At the PBEsol level, hexagonal MnSe (P6$_3$/mmc, hexagonal) (under biaxial strain of +1.5% in the (10-10) plane) shows a largest spin moment on one atom of 3.895 μB, an energy relative to the unstrained cell of 2.799 meV/atom and a mean in-plane stress, positive in tension of 1.766 GPa.
According to PBE, InScO3 (R32) has a mean electron effective mass of 0.35 electron masses.
According to PBEsol, rhombohedral In$_4$AlAs$_5$ (R3m, rhombohedral) has an elastic constant C44 of 24.80 GPa, a Poisson's ratio (Hill average) of 0.292, a Vickers hardness (empirical estimate) of 4.246 GPa, a longitudinal speed of sound in a polycrystal of 4.259 km/s, a transverse speed of sound in a polycrystal of 2.310 km/s and an elastic Debye temperature of 255.4 K.
At the PBEsol level, tetragonal CuAlGeSe$_4$ (I-4, tetragonal) (under biaxial strain of -1% in the (100) plane) shows a lattice constant c of 10.54 Å, a density of 5.054 g/cm³, a mean distance to the nearest neighbour of 2.399 Å, a shortest distance from Ge to its first shell of neighbours of 2.395 Å, a longest distance from Ge to its first shell of neighbours of 2.398 Å and a strain normal to the (100) plane of 0.984 %. In the lab, unstrained CuAlGeSe4 (I-4) shows a = 5.565, c = 10.682 Å (295 K, powder X-ray diffraction). In the lab, unstrained CuAlGeSe4 (tetragonal) shows a density of 4.75 g/cm³.
According to LDA, trigonal ZrMoN$_2$ (P-3m1, trigonal) (under biaxial strain of +3% in the (11-20) plane) has a volume of 11 Å³ per atom.
At the WC level, monoclinic InGa$_3$Al$_2$P$_6$ (Cm, monoclinic) shows a mean electron effective mass of 0.21 electron masses.
At the MACE-MPA-0 (machine-learned potential) level, monoclinic HfTiV$_2$O$_8$ (P2, monoclinic) (at p = 3 GPa) shows a volume of 12 Å³ per atom.
According to PBE+D3(BJ), hexagonal GeSi$_4$C$_7$ (P-6, hexagonal) (+2.25% shear, axes [11-20] and [1-100]) has a mean distance to the nearest neighbour of 1.671 Å, a shortest distance from Ge to its first shell of neighbours of 1.935 Å and a longest distance from Ge to its first shell of neighbours of 1.959 Å.
At the PBEsol level, trigonal InGaAlSb$_3$ (P3m1, trigonal) shows a formation energy of -0.1 eV per atom.
According to PET-OMat-S (machine-learned potential), cubic Mg$_4$Se$_3$S (P-43m, cubic) has a lowest optical phonon at the zone centre (negative if imaginary) of 78.27 cm⁻¹.
At the PBE+D3(BJ) level, hexagonal AgGaSeTe (P-6m2, hexagonal) shows a density of 6.182 g/cm³, a mean distance to the nearest neighbour of 2.611 Å, a lattice constant a of 3.709 Å, a lattice constant c of 17.32 Å and a mean distance from the Ag site to its 4 nearest neighbours of 2.771 Å.
At the GW (G0W0 from PBE) level, cubic Mg$_2$Ge shows a computed smallest direct gap of 1.578 eV. Experiment gives it a smallest direct gap of 1.64 eV.
According to PBE, monoclinic CrBiMoSb$_3$ (Pm, monoclinic) (uniaxially strained by +2.4% along [100]) has a net magnetic moment of 0.6 μB per atom.
At the vdW-DF-C09 level, calcite-type VBO$_3$ (R-3c, rhombohedral) (in the ferromagnetic phase) shows a volume of 9 Å³ per atom. Experimentally, VBO3 (R-3c) has a volume of 8.64 Å³/atom (diffraction).
At the r²SCAN level, orthorhombic WMoC$_2$ (Pmm2, orthorhombic) shows a lattice constant a of 2.831 Å, a lattice constant b of 2.916 Å, a lattice constant c of 5.049 Å, a density of 12.10 g/cm³, a mean distance to the nearest neighbour of 2.195 Å and a shortest distance from W to its first shell of neighbours of 2.191 Å.
According to SevenNet-0 (machine-learned potential), orthorhombic WMo (Cmme, orthorhombic) (+1.5% biaxial strain in (001), no Poisson relaxation) has an energy relative to the unstrained cell of 13.32 meV/atom and a mean in-plane stress, positive in tension of 8.447 GPa.
According to PBE, LaBiAl2O6 (R32) (+1.5% biaxial strain in the (0001) plane) has a computed smallest direct gap of 2.647 eV.
According to PBEsol, soda niter (NaNO$_3$) (+1.5% biaxial strain in (0001), no Poisson relaxation) (remark: without LO-TO splitting) has a highest zone-center phonon frequency of 1405 cm⁻¹. Measurements on NaNO3 (R-3c) find a highest zone-centre phonon of 1384 cm⁻¹ (powder, film, micro-Raman).
According to PBE, rhombohedral MgCdS$_2$ (R3m, rhombohedral) (under biaxial strain of -3% in the (10-10) plane) has an energy relative to the unstrained cell of 10.94 meV/atom and a mean in-plane stress, positive in tension of -2.308 GPa.
At the PBE level, Li2TaNbO6 (R3) (+1% biaxial strain in the (0001) plane) shows a hole mass (harmonic mean over directions) of 1.991 m_e, an energy relative to the unstrained cell of 1.190 meV/atom and a mean in-plane stress, positive in tension of 2.086 GPa.
At the PBE level, Al2NP (P3m1) (-2.4% uniaxial strain along [1-100]) (remark: doubtful: the k-mesh, or the interpolation on it, may be too coarse; without LO-TO splitting) shows a highest zone-center phonon frequency of 632 cm⁻¹.
At the PBE level, trigonal HgZn$_3$Se$_2$Te$_2$ (P3m1, trigonal) (under biaxial strain of +3% in the (0001) plane) shows a volume of 29 Å³ per atom.
According to PBEsol, rhombohedral V$_2$CO (R-3m, rhombohedral) (under biaxial strain of -1% in the (0001) plane) has a density of states at the Fermi level of 0.512 states/eV per atom, a mean Fermi velocity of 4.308 10⁵ m/s, an energy relative to the unstrained cell of 3.118 meV/atom and a mean in-plane stress, positive in tension of -5.264 GPa.
According to LDA, tetragonal Ti$_2$MnFe (P4/mmm, tetragonal) has a density of states within about 0.2 eV of the Fermi level of 0.760 states/eV per atom, a mean Fermi velocity of 3.556 10⁵ m/s, a spin polarisation near the Fermi level of -17.66 % and a largest spin moment on one atom of 0.424 μB.
According to PET-OMat-S (machine-learned potential), monoclinic GaAl$_3$N$_2$P$_2$ (Pm, monoclinic) has a bulk modulus of 117 GPa.
According to PBE+D3(BJ), 4Hb-TaSe$_2$ (P6$_3$/mmc, hexagonal) (under biaxial strain of -1.2% in the (0001) plane) has a lattice constant a of 3.386 Å, a lattice constant c of 24.67 Å, a density of 9.189 g/cm³, a mean distance to the nearest neighbour of 2.587 Å, a shortest distance from Ta to its first shell of neighbours of 2.585 Å and a longest distance from Ta to its first shell of neighbours of 2.588 Å. In experiments on unstrained TaSe2 (2H, P63/mmc), the density is 8.66 g/cm³. In experiments on unstrained TaSe2 (4H(b), P63/mmc), a = 3.46, c = 25.18 Å.
At the PBEsol level, tetragonal CdMg$_4$O$_5$ (I-4m2, tetragonal) (under biaxial strain of -1.6% in the (001) plane) shows a lattice constant a of 3.245 Å, a lattice constant c of 23.94 Å, a density of 3.815 g/cm³, a mean distance to the nearest neighbour of 1.995 Å, a shortest distance from Cd to its first shell of neighbours of 2.184 Å and a longest distance from Cd to its first shell of neighbours of 2.184 Å.
At the SevenNet-l3i5+D3(BJ) (machine-learned potential) level, CdZn3O4 (Amm2) (+4.5% biaxial strain in the (001) plane, other dimensions held) shows an energy relative to the unstrained cell of 39.79 meV/atom and a mean in-plane stress, positive in tension of 9.788 GPa.
According to HSE06@PBE, tetragonal NaKCl$_2$ (P4/mmm, tetragonal) has a computed band gap of 6.1 eV.
At the PBE level, orthorhombic Sr$_3$AlAs$_3$ (Cmce, orthorhombic) (uniaxially strained by -3% along [100]) shows a mean electron effective mass of 0.49 electron masses.
At the PBE level, Sb3GaP4 (Cm) shows a computed band gap of 0.0 eV.
At the SevenNet-0 (machine-learned potential) level, a freestanding sheet of CdSe shows a mean in-plane Young's modulus of the sheet of 59.32 N/m.